{"formula": "CsLiPb2Cl6", "sg": "P4/mmm, #123", "case": "external pressure of 1.5 GPa", "xc": "HSE06@PBE", "theoretical band gap [eV]": 2.80}
{"formula": "Ti2CoCu", "sg": "P4/mmm, #123", "case": "-1% biaxial strain parallel to (100)", "xc": "PBEsol", "theoretical band gap [eV]": 0.00}
{"formula": "In3AlGa2P6", "sg": "P31m, #157", "case": "-1% biaxial strain parallel to (0001)", "xc": "optB86b-vdW", "theoretical band gap [eV]": 1.05}
{"formula": "TaNbSe5", "sg": "Imma, #74", "xc": "HSEsol", "theoretical band gap [eV]": 0.00}
{"formula": "SrHfRu4Si4", "sg": "C2/m, #12", "case": "-0.8% biaxial strain parallel to (010)", "xc": "PBEsol", "theoretical band gap [eV]": 0.00}
{"formula": "Ga2AlN3", "sg": "P3m1, #156", "measured": "Ga2AlN3 (alloy, P63mc): band gap 4.09 eV (film, photoluminescence peak)", "xc": "HSE06@PBE", "theoretical band gap [eV]": 3.65}
{"formula": "CuCd2GaSe4", "sg": "I-42m", "xc": "PBEsol", "theoretical band gap [eV]": 0.00}
{"formula": "WMoS3Se", "sg": "P3m1", "xc": "PBE+D3(BJ)", "theoretical band gap [eV]": 0.70}
{"formula": "In3AlSb2As2", "sg": "C2, #5", "case": "+1.6% biaxial strain parallel to (100)", "xc": "r2SCAN", "theoretical band gap [eV]": 0.34}
{"formula": "lithium bisulfide (LiHS)", "sg": "Ama2, #40", "case": "+6.75% [001]/[010] shear strain", "xc": "GW (G0W0@PBE)", "theoretical band gap [eV]": 5.78}
{"formula": "zirconium(IV) fluoride (ZrF4)", "sg": "Ccce, #68", "xc": "PBEsol", "theoretical band gap [eV]": 5.53}
{"formula": "CoNiAl2", "sg": "P2_1, #4", "xc": "AM05", "theoretical band gap [eV]": 0.00}
{"formula": "PdAu4Cu3Sn4", "sg": "C2/m, #12", "case": "+1.6% strain applied along the [010] axis", "xc": "LDA", "theoretical band gap [eV]": 0.00}
{"formula": "CuAlTi2O6", "sg": "R3, #146", "case": "-1.5% biaxial strain parallel to (0001)", "xc": "AM05+U", "theoretical band gap [eV]": 2.12}
{"formula": "La2MnCoSi2", "sg": "P-4m2, #115", "case": "-1% biaxial strain parallel to (001)", "xc": "PBE", "theoretical band gap [eV]": 0.00}
{"formula": "cubic double perovskite Ba2BiTaO6", "measured": "Ba2BiTaO6 (R-3): band gap 3.2 eV (film, 40 nm, optical absorption)", "xc": "HSE06@PBE", "theoretical band gap [eV]": 3.78}
{"formula": "hafnium titanate (HfTiO4)", "sg": "I-4m2, #119", "case": "+2% biaxial strain in (001), no Poisson relaxation", "measured": "HfTiO4 (orthorhombic, Pbcn): optical gap 3.42 eV (nanostructure, nanocrystalline sputtered film, allowed indirect transition, optical transmission)", "xc": "WC", "theoretical band gap [eV]": 2.14}
{"formula": "SnGeO4", "sg": "Cmmm", "xc": "HSE06", "theoretical band gap [eV]": 2.93}
{"formula": "cubic cadmium(II) selenide", "sg": "F-43m, #216", "measured": "band gap 1.7 eV (zincblende, 300 K)", "xc": "PBEsol0", "theoretical band gap [eV]": 1.85}
{"formula": "Ga2AlSbAs2", "sg": "Cm, #8", "case": "+2% biaxial strain in (001), no Poisson relaxation", "xc": "LDA", "theoretical band gap [eV]": 0.39}
{"formula": "SnSe2", "case": "sheet", "xc": "r2SCAN", "theoretical band gap [eV]": 1.07}
{"formula": "SrSi6N8", "sg": "Imm2, #44", "case": "-3% strain applied along the [001] axis", "measured": "unstrained SrSi6N8 (Imm2): band gap 3.6 eV (powder, diffuse reflectance edge)", "xc": "PBE+D3", "theoretical band gap [eV]": 3.35}
{"formula": "Bi2Al4O9", "sg": "Pbam", "case": "-2.25% biaxial strain in the (001) plane, other dimensions held", "xc": "PBEsol", "theoretical band gap [eV]": 2.50}
{"formula": "K4ZnBi2", "sg": "C222_1, #20", "xc": "PBE", "theoretical band gap [eV]": 0.45}
{"formula": "Mg3Cd3SeTe5", "sg": "P3m1, #156", "case": "+3.6% biaxial strain in (10-10), no Poisson relaxation", "xc": "PBE0@PBE", "theoretical band gap [eV]": 1.85}
{"formula": "AlN", "sg": "Fm-3m", "measured": "AlN (adamantine, P63mc): band gap 6.2 eV (300 K)", "xc": "r2SCANh", "theoretical band gap [eV]": 6.14}
{"formula": "elemental tin (Sn)", "sg": "Pm-3m, #221", "case": "external pressure of 8 GPa", "measured": "Sn (α (gray tin)) at ambient pressure: band gap 0.0 eV", "xc": "PBEsol", "theoretical band gap [eV]": 0.00}
{"formula": "Mg4ZrHfO8", "sg": "C2/m, #12", "xc": "PBE", "theoretical band gap [eV]": 4.10}
{"formula": "Li2TaOF5", "sg": "P31", "xc": "HSE06@PBE", "theoretical band gap [eV]": 6.80}
{"formula": "ZrPtSe3Te", "case": "atomically thin sheet, both in-plane lattice constants changed by -2%", "xc": "PBE", "theoretical band gap [eV]": 0.00}
{"formula": "SnZnO2", "sg": "P4mm, #99", "xc": "PBE0@PBE", "theoretical band gap [eV]": 2.93}
{"formula": "WS2", "sg": "P63/mmc", "case": "+2% biaxial strain in the (0001) plane", "measured": "unstrained WS2 (2H, P63/mmc): band gap 1.35 eV (single crystal, 300 K, indirect, optical absorption)", "xc": "PBE+D3(BJ)", "theoretical band gap [eV]": 0.85}